Computed values

PET-MAD-S 1.6 (machine-learned potential) run on ordered Sn2.5Ge0.5C2 in Cm, neutral Sn vacancy (V_{Sn}) (site 5 of 5), 30-atom cell, from the pure elements (remark: doubtful: it includes the strain energy of another functional's geometry) finished: E_form = 5.89 eV
r²SCAN+D4 run on In2GaSb2As in Imm2, (100) surface, 8.8 Å film (remark: doubtful: it includes the strain energy of another functional's geometry) finished: surface energy σ = 0.53 J m⁻²
LDA run on corundum-type In2O3 in R-3c, N substituting for O, 16.7% N finished: net μ_spin per cell = 1 μ_B, max. atomic spin moment m_s = 0.277 μ_B
LAK run on dichromium tritelluride (Cr2Te3) in R-3 finished: magnetic moment per atom = 1.21 μB per atom; vs measured: CrTe1.5 (alloy, P-31c): saturation moment per atom 0.72 μB (5 K, magnetisation isotherm)
LDA run on ordered Cs0.5Rb0.5TlBi2O4 in C2 (remark: doubtful: it relaxed to a cell whose proportions differ from the given one's by over 8%) finished: average volume per atom = 20.7 Å3/atom
r²SCAN+D4 run on Bi2InS2SbTe4 in Pm (remark: doubtful: it includes the strain energy of another functional's geometry) finished: ΔE_f = -0.35 eV per atom
r2SCAN run on C2HfSi in R3m, neutral F in an interstitial position (F_{i}), 28-atom cell, from the pure elements finished: E_form = -1.37 eV
PBE+D3 run on ordered SnS0.75Se1.25 in Cm finished: ΔE_f = -0.37 eV per atom
PBE run on GeSi13 in R3m, neutral Si vacancy (V_{Si}) (site 9 of 13), 42-atom cell (remark: doubtful) finished: net μ_spin per cell = 0.117 μ_B, max. atomic spin moment m_s = 0.013 μ_B
PET-OMat-S (machine-learned potential) run on Mn9Cu3CN2 in P-3m1 finished: polycrystalline shear modulus in the Voigt-Reuss-Hill approximation = 31.43 GPa, Hill Young's modulus E_H = 80.56 GPa, highest phonon frequency at q = 0 for the cell used in the calculation = 679.2 cm-1, ΔH_mix relative to Mn3CuN (Pm-3m) and Mn3CuC (Pm-3m) = -1.488 meV per atom
PBEsol+D3(BJ) run on ordered ZnGe0.5Si0.5N2 in Pc, neutral N vacancy (V_{N}) (site 2 of 4), 32-atom cell finished: net μ_spin per cell = 1 μ_B, max. atomic spin moment m_s = 0.069 μ_B
PBEsol run on TaCu in R-3m, (11-20) surface, 9.7 Å film finished: surface energy σ = 2.16 J m⁻²
PBEsol run on TaW, (100) film, about 11 Å thick, with Al for the outermost W finished: average nearest-neighbor distance = 2.703 angstrom, thickness excluding van der Waals radii = 9.295 angstrom, nearest-neighbour separation between a substitutional atom and the host film = 2.662 angstrom
WC run on ordered InP0.6As0.4 in I-4m2, (100) slab, 4.3 Å film finished: electron affinity χ = 3.49 eV
MACE-MPA-0 (machine-learned potential) run on hexagonal GST147, Pb-for-Sb substitution (Pb_{Sb}) (site 2 of 2), 1 in 16 (remark: doubtful: it includes the strain energy of another functional's geometry) finished: energy of substitution = -0.41 eV
PBE run on alpha-cristobalite SiO2 in P41212 (remark: doubtful) finished: cell length c = 7.111 angstrom; vs measured: a = 4.97, c = 6.92 Å (α cristobalite)